K2Hg3Ge2S8 (Aea2): theory against experiment

Density. Calculations give 4.7 g/cm³ with r2SCAN+rVV10 and 4.52 g/cm³ with DFT (r2SCAN). Experiment gives 4.674 g/cm³ (α, orthorhombic, from X-ray cell).

Volume. Calculations give 26.51 Å³/atom with DFT (r2SCAN) and 25.46 Å³/atom with r2SCAN+rVV10. In the lab it is 25.17 Å³/atom (293 K, diffraction).

Band gap. Calculations give 2.33 eV with hybrid DFT (HSE06), 1.72 eV with r2SCAN+rVV10 and 1.86 eV with DFT (r2SCAN). Measurements give 2.64 eV (powder, 298 K, diffuse reflectance).